When Li2CdF6 (space group Fm-3m) is calculated with LDA (remark: without LO-TO splitting), the highest Γ-point phonon frequency is 545 cm-1.
We ran SevenNet-l3i5 (machine-learned potential) on Nb2V3Fe (space group R-3m) (+1.5% (0001) biaxial strain) (remark: without LO-TO splitting) and found that its highest Γ-point phonon frequency is 356 cm-1.
When BAl3Sb4 (space group R3m) (pressure: 1 GPa) is calculated with PBEsol (remark: without LO-TO splitting), the highest Γ-point phonon frequency is 550 cm-1.
We ran Stillinger-Weber (force field) on wurtzite CdS ([1-100] axis strained by -2.25%, remaining dimensions unchanged) (remark: without LO-TO splitting) and found that its highest Γ-point phonon frequency is 391 cm-1. As measured, CdS (F-43m) has a highest zone-centre phonon of 246 cm⁻¹ (film, 4.1 nm, 100 K, in situ resonant Raman).
When Ni3Ge (space group P63/mmc) ([1-100] axis strained by +2.4%, remaining dimensions unchanged) is calculated with r2SCAN (remark: without LO-TO splitting), the highest Γ-point phonon frequency is 292 cm-1.
When Rb2CdZnF6 (space group Fm-3m) is calculated with PBEsol (remark: without LO-TO splitting), the highest Γ-point phonon frequency is 497 cm-1.
We ran PBEsol on CrN (space group P-62m) (remark: without LO-TO splitting) and found that its highest Γ-point phonon frequency is 745 cm-1. In experiments on CrN (Fm-3m), the highest zone-centre phonon is 403 cm⁻¹ (film, 300 K, far-infrared ellipsometry).
We ran HSE06 on RhCu5 (space group P4/mmm) (remark: without LO-TO splitting) and found that its highest Γ-point phonon frequency is 243 cm-1.
When MgZnSeS (space group P1) (+2.4% biaxial strain in (001), no Poisson relaxation) is calculated with PBEsol (remark: without LO-TO splitting), the highest Γ-point phonon frequency is 327 cm-1.
When tetragonal SrHfO3 (space group I4/mcm) (+1.5% (100) biaxial strain) is calculated with PBEsol (remark: without LO-TO splitting), the highest Γ-point phonon frequency is 793 cm-1.
We ran HSE06 on GaAlNP (space group R3m) (remark: without LO-TO splitting) and found that its highest Γ-point phonon frequency is 720 cm-1.
When Ni2AuSn2 (space group P3m1) (pressure: 6 GPa) is calculated with HSE06 (remark: without LO-TO splitting), the highest Γ-point phonon frequency is 258 cm-1.
When K2NaAuO (space group P4/mmm) is calculated with PBEsol+D3 (remark: without LO-TO splitting), the highest Γ-point phonon frequency is 414 cm-1.
We ran SevenNet-0 (machine-learned potential) on ZrIrCu (space group Cmcm) (pressure: 20 GPa) (remark: without LO-TO splitting) and found that its highest Γ-point phonon frequency is 259 cm-1.
We ran HSE06 on K2BaSnI6 (space group R3) (+1.6% [11-20] uniaxial strain) (remark: without LO-TO splitting) and found that its highest Γ-point phonon frequency is 105 cm-1.
We ran SOGGA on RaBaSe2 (space group R-3m) (remark: without LO-TO splitting) and found that its highest Γ-point phonon frequency is 132 cm-1.
When rocksalt ZrN (-2.4% (111) biaxial strain) is calculated with MACE-MPA-0 (machine-learned potential) (remark: without LO-TO splitting), the highest Γ-point phonon frequency is 440 cm-1.
When CuCd2InSe4 (space group Cm) (-1% (010) biaxial strain) is calculated with PBEsol (remark: without LO-TO splitting), the highest Γ-point phonon frequency is 205 cm-1.
We ran HSE06 on Sr2SiF8 (space group C2/m) ([001] axis strained by +3%, remaining dimensions unchanged) (remark: without LO-TO splitting) and found that its highest Γ-point phonon frequency is 800 cm-1.
When L12 FePd3 (+1.5% (110) biaxial strain) is calculated with HSE06 (remark: without LO-TO splitting), the highest Γ-point phonon frequency is 224 cm-1.
We ran r2SCAN on La6Te4SO (space group C2/m) (at 8 GPa) (remark: without LO-TO splitting) and found that its highest Γ-point phonon frequency is 307 cm-1.
We ran PBEsol on MnPt8 (space group I4/mmm) (+6.75% [100]/[001] shear strain) (remark: without LO-TO splitting) and found that its highest Γ-point phonon frequency is 229 cm-1.
We ran EAM (force field) on Ti2WCu6 (space group P6/mmm) (remark: without LO-TO splitting) and found that its highest Γ-point phonon frequency is 257 cm-1.
When TiAuGa (space group F-43m) is calculated with PBEsol (remark: without LO-TO splitting), the highest Γ-point phonon frequency is 230 cm-1.
When Lu3CuO6 (space group P-1) is calculated with r2SCAN (remark: without LO-TO splitting), the highest Γ-point phonon frequency is 649 cm-1.
When LiAlSe2 (space group I-42d) is calculated with PBEsol (remark: without LO-TO splitting), the highest Γ-point phonon frequency is 375 cm-1.
When Cs2AgAuTe2 (space group P-6m2) (-0.5% [0001] uniaxial strain) is calculated with PBEsol (remark: without LO-TO splitting), the highest Γ-point phonon frequency is 145 cm-1.
We ran r2SCAN on K6Au2IBr3 (space group C2) (remark: without LO-TO splitting) and found that its highest Γ-point phonon frequency is 140 cm-1.
We ran MACE-MPA-0 (machine-learned potential) on κ-Co3AlC (space group Pm-3m) (remark: without LO-TO splitting) and found that its highest Γ-point phonon frequency is 561 cm-1.
We ran PBEsol on Sr2CdO2ClBr (space group I4mm) (with the lattice vectors of Sr2ZnO2ClBr) (remark: without LO-TO splitting) and found that its highest Γ-point phonon frequency is 747 cm-1.
We ran PBEsol on Li2Hg2PSb (space group R3m) (on the lattice of Li2Cd2PSb) (remark: without LO-TO splitting) and found that its highest Γ-point phonon frequency is 307 cm-1.
We ran PBEsol on MgBeGeSiAs4 (space group I-4) (remark: without LO-TO splitting) and found that its highest Γ-point phonon frequency is 477 cm-1.